First-principles data

Task: estimate the r²SCAN+rVV10 result for B2 nickel monoaluminide (space group Pm-3m, No. 221).
Answer: density of states within about 0.2 eV of the Fermi level 0.402 states/eV per atom, mean Fermi velocity 7.530 10⁵ m/s, Drude plasma energy (mean over directions) 7.323 eV and resistivity times mean free path, ρλ (mean over directions) 7.292 10⁻¹⁶ Ω m²

Q: What does DFT (LDA) give for NaPF$_{4}$ (space group R-3m, No. 166)?
A: The volume is 11.2 Å³/atom.

As measured, GeS0.5Se0.5 (alloy, Pnma) has a band gap of 1.38 eV (polarised absorption and photoreflectance).
Task: estimate the PBE0@PBE result for ordered GeS$_{0.5}$Se$_{0.5}$ (space group Pmn2$_{1}$, No. 31).
Answer: theoretical band gap 2.00 eV

Experimentally, In0.5Ga0.5N (alloy, wurtzite, P63mc) has a band gap of 1.75 eV (film, 295 K, optical absorption).
Task: estimate the DFT-r2SCAN result for ordered In$_{0.5}$Ga$_{0.5}$N (space group P3m1, No. 156).
Answer: theoretical smallest direct gap 0.593 eV

Task: estimate the PBE0 result for Mg2ZrO4 (space group Imma).
Answer: theoretical band gap 6.39 eV

Q: What does vdW-DF2 give for AgCuAl (space group P3m1) (+2.4% uniaxial strain along [0001])?
A: The density of states within about 0.2 eV of the Fermi level is 0.297 states/eV per atom and the mean Fermi velocity is 9.727 10⁵ m/s.

Task: estimate the DFT (LDA) result for B1 zinc oxide (remark: doubtful: it includes the strain energy of another functional's geometry).
Answer: energy relative to the wurtzite structure 107.5 meV/atom

Task: estimate the PET-OMat-S (machine-learned potential) result for Hf2ZrTiO8 (space group Cm) (+1.5% uniaxial strain along [001]).
Answer: volume 13.7 Å³/atom

Q: What does EAM (force field) give for Cu$_{2}$NiCo (space group P4mm, No. 99) ((001)-plane biaxial strain: -1.2%)?
A: The energy relative to the unstrained cell is 1.848 meV/atom and the mean in-plane stress, positive in tension is -2.207 GPa.

Q: What does DFT-PBEsol give for NbP (niobium phosphide) (space group I4$_{1}$md, No. 109) (under uniaxial strain of -1% in the [110] direction)?
A: The mean transverse strain is 0.271 %.

Q: What does DFT-PBE give for WGeO$_{4}$ (space group Pnna, No. 52)?
A: The volume is 13.7 Å³/atom.

Q: What does CHGNet 0.3.0 (machine-learned potential) give for AlGa$_{2}$As$_{3}$ (space group Imm2, No. 44) ((001)-plane biaxial strain: -0.8%)?
A: The volume is 23.6 Å³/atom.

Task: estimate the LAK result for AlLa$_{3}$O$_{6}$ (space group Pm, No. 6).
Answer: theoretical band gap 3.60 eV

Q: What does GFN1-xTB (tight binding) give for Si$_{2}$CGe (space group Pm, No. 6) (under uniaxial strain of +0.8% in the [001] direction)?
A: The density of states within about 0.2 eV of the Fermi level is 0.060 states/eV per atom, the energy relative to the unstrained cell is 0.576 meV/atom and the uniaxial stress, positive in tension is 1.312 GPa.

Q: What does DFT-PBE give for alpha-silicon nitride (space group P31c, No. 159) ((0001) biaxial strain, ε$_{∥}$ = +3%, ε$_{⊥}$ = 0)?
A: The mean in-plane stress, positive in tension is 14.54 GPa.

Experimentally, unstrained In7Te10 (R32) has a volume of 35.52 Å³/atom (diffraction).
Task: estimate the PET-MAD-S 1.6 (machine-learned potential) result for In$_{7}$Te$_{10}$ (space group R32, No. 155) ((11-20)-plane biaxial strain: +2.4%).
Answer: volume 38.8 Å³/atom